| Crystal | Space group | System | Method | Remark | Result | measured |
|---|---|---|---|---|---|---|
| TiVGe2Si2 | F222 | on the lattice of TiTaGe2Si2 | DFT-PBE | - | density of states within about 0.2 eV of the Fermi level 0.399 states/eV per atom | - |
| TaScPb2S6 | C2/m | - | DFT-PBE | - | calculated band gap 0.70 eV | - |
| CdZnSSe | R3m | - | vdW-DF-cx | - | volume 24.2 Å³ per atom | - |
| ordered Pd2Ge0.5Si0.5 | Pmmn | - | MACE-MPA-0 (machine-learned potential) | - | lowest optical phonon at the zone centre (negative if imaginary) -94.14 cm⁻¹ | - |
| ZrCd2 | I4/mmm | +3% biaxial strain in the (001) plane | DFT-PBE | - | density of states within about 0.2 eV of the Fermi level 0.729 states/eV per atom; mean Fermi velocity 4.705 10⁵ m/s; energy relative to the unstrained cell 10.49 meV/atom; mean in-plane stress, positive in tension 2.543 GPa | - |
| RuSi2 | Fm-3m | - | DFT-r2SCAN | without LO-TO splitting | top optical phonon 263 cm⁻¹ | - |
| TaCdSbO6 | F-43m | - | DFT-PBE | doubtful: the gap is so narrow that the bands may be crossed or inverted | calculated smallest direct gap 0.101 eV | - |
| Nb2TiHfSi4 | Pm | - | DFT-PBEsol | - | density of states within about 0.2 eV of the Fermi level 0.487 states/eV per atom | - |
| Ti3MoIrCu5 | Amm2 | at 8 GPa | DFT-PBEsol | - | density of states within about 0.2 eV of the Fermi level 0.700 states/eV per atom | - |
| Cd3Zr | Pm-3m | - | AM05 | - | volume 20.3 Å³ per atom | Cd3Zr (P4/mmm): volume 20.99 Å³/atom (diffraction) |
| BiPb | C2/m | uniaxial [100] strain of -1% | DFT-PBE | - | volume 35.0 Å³ per atom | - |
| anatase-type stannic oxide | I41/amd | uniaxial [110] strain of -2% | DFT-PBE | - | volume 14.6 Å³ per atom | unstrained SnO2 (P42/mnm): volume 11.92 Å³/atom (diffraction) |